Task: estimate the SevenNet-l3i5 (machine-learned potential) result for antiperovskite Gd3AlC (remark: without LO-TO splitting).
Answer: highest zone-center phonon frequency 263 cm-1

Q: What does rVV10 give for W2SnS3Se3 [Cm, no. 8] (+1.6% biaxial strain in (001), no Poisson relaxation) (remark: without LO-TO splitting)?
A: The highest zone-center phonon frequency is 356 cm-1.

Q: What does PBEsol give for Tl2BaPtO4 [I-4m2] (remark: without LO-TO splitting)?
A: The highest zone-center phonon frequency is 611 cm-1.

Task: estimate the PBEsol result for Zn2SnS4 [I-4, no. 82] (remark: without LO-TO splitting).
Answer: highest zone-center phonon frequency 353 cm-1

Q: What does r2SCAN give for LaYMn2Ru2P4 [C222, no. 21] (remark: without LO-TO splitting)?
A: The highest zone-center phonon frequency is 449 cm-1.

Task: estimate the SevenNet-0 (machine-learned potential) result for Zn3CoN [P4/mmm, no. 123] ([001] axis strained uniaxially by -2%) (remark: without LO-TO splitting).
Answer: highest zone-center phonon frequency 745 cm-1

Q: What does PBEsol give for BaWSe4 [I41/amd] (-2% biaxial strain in the (001) plane) (remark: without LO-TO splitting)?
A: The highest zone-center phonon frequency is 322 cm-1.

Task: estimate the Stillinger-Weber (force field) result for CdZn3S3Te [Cm, no. 8] (remark: without LO-TO splitting).
Answer: highest zone-center phonon frequency 436 cm-1

Task: estimate the MACE-MPA-0 (machine-learned potential) result for Ti2PdCu [P4/mmm, no. 123] (in the unit cell of Sc2PdCu) (remark: without LO-TO splitting).
Answer: highest zone-center phonon frequency 185 cm-1

Q: What does PBEsol give for Cs3At2IBr3Cl3 [Cm] (on the lattice of Fr3At2IBr3Cl3) (remark: without LO-TO splitting)?
A: The highest zone-center phonon frequency is 239 cm-1.

Task: estimate the PBEsol result for SrNiPtZn2 [Cmcm, no. 63] (remark: without LO-TO splitting).
Answer: highest zone-center phonon frequency 233 cm-1

Task: estimate the MACE-MPA-0 (machine-learned potential) result for PdNi5 [Cmmm, no. 65] (remark: without LO-TO splitting).
Answer: highest zone-center phonon frequency 247 cm-1

Task: estimate the r2SCAN result for NaH2SI [Pmma, no. 51] (remark: without LO-TO splitting).
Answer: highest zone-center phonon frequency 2568 cm-1

Task: estimate the r2SCAN result for NaLi2BiI6 [R3, no. 146] (ε_biax = +1.5% in the (0001) plane) (remark: without LO-TO splitting).
Answer: highest zone-center phonon frequency 194 cm-1

Q: What does HSE06 give for ZnSe [Fm-3m] (+1% biaxial strain in the (001) plane) (remark: without LO-TO splitting)?
A: The highest zone-center phonon frequency is 69 cm-1.
In the lab, unstrained ZnSe (zinc blende, F-43m) shows a highest zone-centre phonon of 205 cm⁻¹ (powder, 300 K, Raman scattering).

Task: estimate the r2SCAN result for Ti2NiAl3 [P3m1, no. 156] (in the unit cell of Ti2AgAl3) (remark: without LO-TO splitting).
Answer: highest zone-center phonon frequency 277 cm-1

Q: What does PBEsol give for GeSb2Se2Te2 [R-3m, no. 166] (ε_biax = +1% in the (10-10) plane) (remark: without LO-TO splitting)?
A: The highest zone-center phonon frequency is 174 cm-1.

Task: estimate the LDA result for wurtzite CdO [P63mc] (remark: without LO-TO splitting).
Answer: highest zone-center phonon frequency 445 cm-1
When CdO (rocksalt, Fm-3m) is measured, the highest zone-centre phonon is 262 cm⁻¹ (infrared measurements).

Task: estimate the PBEsol result for C40 CrSi2 ([11-20] axis strained by +4.5%, remaining dimensions unchanged) (remark: without LO-TO splitting).
Answer: highest zone-center phonon frequency 469 cm-1
Experiment gives unstrained CrSi2 (P6422) a highest zone-centre phonon of 456 cm⁻¹ (single crystal, 295 K, circularly polarised Raman).

Q: What does PET-OMAD-S (machine-learned potential) give for Ir2Cu5 [C2/m, no. 12] (remark: without LO-TO splitting)?
A: The highest zone-center phonon frequency is 249 cm-1.

Q: What does r2SCAN give for CsLiPdH2 [I4mm, no. 107] (remark: without LO-TO splitting)?
A: The highest zone-center phonon frequency is 1844 cm-1.

Q: What does SevenNet-l3i5 (machine-learned potential) give for HfSe2 [Pnma, no. 62] (remark: without LO-TO splitting)?
A: The highest zone-center phonon frequency is 227 cm-1.

Task: estimate the LDA result for ZrAlC2 [P4/mmm, no. 123] (remark: without LO-TO splitting).
Answer: highest zone-center phonon frequency 673 cm-1

Task: estimate the r2SCAN result for Cd4Zn3S5Te2 [R3m, no. 160] (remark: without LO-TO splitting).
Answer: highest zone-center phonon frequency 326 cm-1

Q: What does PET-MAD-S 1.6 (machine-learned potential) give for TaRu5Si4 [P4/mmm] (remark: without LO-TO splitting)?
A: The highest zone-center phonon frequency is 433 cm-1.

Q: What does PBEsol give for Sr2HfO4 [Pbam, no. 55] (ε_biax = +3% in the (001) plane) (remark: without LO-TO splitting)?
A: The highest zone-center phonon frequency is 600 cm-1.

Task: estimate the PBEsol result for Sr2Au4ZnAgAl4 [C2/m, no. 12] (P = 1 GPa) (remark: without LO-TO splitting).
Answer: highest zone-center phonon frequency 309 cm-1

Q: What does r2SCAN give for Rb2NaCaF6 [Fm-3m, no. 225] (P = 12 GPa) (remark: without LO-TO splitting)?
A: The highest zone-center phonon frequency is 571 cm-1.

Task: estimate the PBEsol result for YTi2N3 [I4/mmm] (at 4.5 GPa) (remark: without LO-TO splitting).
Answer: highest zone-center phonon frequency 621 cm-1

Task: estimate the r2SCAN result for LaIrCuZn [R3m] (remark: without LO-TO splitting).
Answer: highest zone-center phonon frequency 229 cm-1

Task: estimate the r2SCAN result for MgZn4Se3Te2 [R3m, no. 160] (ε_biax = +1% in the (0001) plane) (remark: without LO-TO splitting).
Answer: highest zone-center phonon frequency 308 cm-1

Q: What does r2SCAN give for Hf5ZrGa2N2 [Amm2] (on the lattice of ZrV5Ga2N2) (remark: without LO-TO splitting)?
A: The highest zone-center phonon frequency is 766 cm-1.